Simulation summary

* Sr₂CrO₂Cl₂ (I4/mmm), on the lattice of Sr2CoO2Cl2: PBEsol net magnetic moment μ 0.57 Bohr magnetons per atom
* ordered Sn₀.₅Si₀.₅O₂ (I4̄): PBE0 calculated E_g^dir 6.173 eV
* cadmium manganese zirconium oxide CdMn₂ZrO₆ (R3): HSE06 enthalpy of formation -2.16 eV/atom
* GeSn₂ (P3m1), +4.5% uniaxial strain along [0001]: HSE06 calculated band gap 0.00 eV
* Ni-Sn compound Ni₈Sn (I4/mmm), +3% biaxial strain in the (001) plane: r2SCAN lowest optical phonon frequency at Γ (imaginary shown as negative) 115.7 1/cm
* hcp elemental cadmium: PBEsol (remark: doubtful: it relaxed to a cell whose proportions differ from the given one's by over 8%; without LO-TO splitting) highest optical phonon frequency at Γ 116 1/cm
* copper silver oxide CuAgO (Cmcm): PET-OMat-S (machine-learned potential) maximum zone-centre phonon frequency ω_max of the modelled cell 618.8 1/cm
* lead cadmium tin telluride PbCdSnTe₃ (P3m1): r2SCAN (remark: without LO-TO splitting) highest optical phonon frequency at Γ 129 1/cm
* Mn-Ni compound MnNi₇ (Fm3̄m), -1.5% biaxial strain in the (001) plane: HSE06 (remark: doubtful: the cells may be in different spin or electronic states, so their differences needn't come from the stated change) density of states N(E) averaged over approximately E_F ± 0.2 eV 0.402 states/eV per atom, spin polarization around the Fermi energy -41.46 %, maximum local spin moment 3.947 μB, total energy per atom referenced to zero strain -0.172 meV atom⁻¹, average in-plane normal stress (+ tensile, − compressive) -3.055 GPa
* copper gallium germanide Cu₆GaGe (P6̄m2), on the lattice of Cu6SnGe: r2SCAN phonon-limited basal-plane resistivity at 300 K 10.62 μΩ cm, ρ_c (phonon-limited, 300 K) 8.472 μΩ cm, electron-phonon coupling strength λ 0.422, electron MFP at 300 K 9.603 nm
* NbCu2Al3 (P4/mmm), on the lattice of NbPd2Al3: r2SCAN c-axis resistivity–mean free path product 15.28 10⁻¹⁶ Ω m²
* thallium(I) orthovanadate (Imm2), -1.5% uniaxial strain along [100]: GW (G0W0@HSE06) calculated E_g^dir 4.234 eV
* MgBeGe₂As₃P (P1): PBEsol average distance d_avg from As to the 4 nearest atoms 2.429 angstrom
* W-Ta compound W₂Ta₃ (C2/m): HSE06 bulk modulus K 247 GPa; vs experiment: Ta0.6W0.4 (alloy, Im-3m): bulk modulus = 237.9 GPa (298 K, ultrasonic pulse superposition)
* magnesium cadmium zinc sulfide MgCdZn₃S₅ (R3m), -2% biaxial strain in the (0001) plane: PET-OMat-S (machine-learned potential) V/N 21.3 Å^3/atom
* Ti-W-Co-Cu compound TiWCoCu (Pmmm), +2% uniaxial strain along [001], other dimensions held: HSE06 (remark: without LO-TO splitting) highest optical phonon frequency at Γ 334 1/cm
* platinum cadmium phosphide Pt₅CdP (P4/mmm): HSE06 V/N 15.6 Å^3/atom
* Ga2B2P3Sb (R3m): r2SCAN calculated E_g^dir 0.761 eV
* TaSb4 (C2/c): HSE06 enthalpy of formation 0.10 eV/atom
* CdHg₂Se₂Te (Cmc2₁): PET-OMAD-S+D3(BJ) (machine-learned potential) modulus of rigidity (Hill average) 11.91 GPa, polycrystalline Young's modulus (Hill) 33.11 GPa, isotropic Poisson ratio (VRH) 0.391, polycrystalline longitudinal sound velocity 2.968 km s⁻¹, S-wave velocity of the polycrystalline material 1.258 km s⁻¹, Debye characteristic temperature from elastic data 137.2 K
* Y-Co-In compound YCoIn₅ (P4/mmm): r2SCAN cell parameter a 4.544 angstrom, unit-cell parameter c 7.455 angstrom, density ρ 7.787 g/cm^3, mean NN distance 2.837 angstrom; vs experiment: a = 4.551, c = 7.433 Å
* Ti₂Nb₂SeS (Imma): r2SCAN+D3(BJ) lowest optical phonon frequency at Γ (imaginary shown as negative) 71.35 1/cm
* Cu-Al compound Cu₃Al (P6₃/mmc): AM05 (remark: doubtful: it includes the strain energy of another functional's geometry) enthalpy of formation -0.18 eV/atom; vs experiment: Cu3Al (phase not stated): formation enthalpy = -16.8 kcal/mol (298 K)
* B1 magnesium selenide, -3% biaxial strain in the (001) plane, other dimensions held: QSGW calculated E_g^dir 4.954 eV; vs experiment: unstrained MgSe (zincblende, F-43m): band gap = 4.0 eV
* Pd-In compound PdIn₂ (Fm3̄m): PBEsol V/N 21.4 Å^3/atom
* Co-Ti-Mn compound Co₄Ti₃Mn (Im3̄m): vdW-DF-cx net magnetic moment μ 0.75 Bohr magnetons per atom
* stannite CuZn₂InS₄ (I4̄2m), +2.4% uniaxial strain along [110]: r2SCAN V/N 20.5 Å^3/atom
* Cd₂SnSiAs₄ (I4̄): LDA modulus of rigidity (Hill average) 29.21 GPa, polycrystalline Young's modulus (Hill) 76.48 GPa, maximum zone-centre phonon frequency ω_max of the modelled cell 376.6 1/cm, enthalpy of mixing ΔH_mix from the I4̄2d end members CdSiAs₂ and CdSnAs₂ 2.874 meV atom⁻¹, isotropic Poisson ratio (VRH) 0.309, polycrystalline longitudinal sound velocity 4.354 km s⁻¹
* indium gallium phosphide InGa₂P₃ (P6₃mc): PBEsol V/N 21.8 Å^3/atom
* CuPt-ordered GaP₀.₅As₀.₅ (R3m), +1% biaxial strain in the (0001) plane: GFN1-xTB (tight binding) total energy per atom referenced to zero strain 1.841 meV atom⁻¹, average in-plane normal stress (+ tensile, − compressive) 1.273 GPa
* Li₆AsBi (P6̄m2): HSE06 density ρ 3.705 g/cm^3, mean NN distance 2.601 angstrom, cell parameter a 4.558 angstrom, unit-cell parameter c 8.108 angstrom, Bi-site bond length averaged over the 11 nearest neighbours 2.858 angstrom
* B2NP (P-4m2), +1% uniaxial strain along [001]: HSE06 calculated band gap 1.49 eV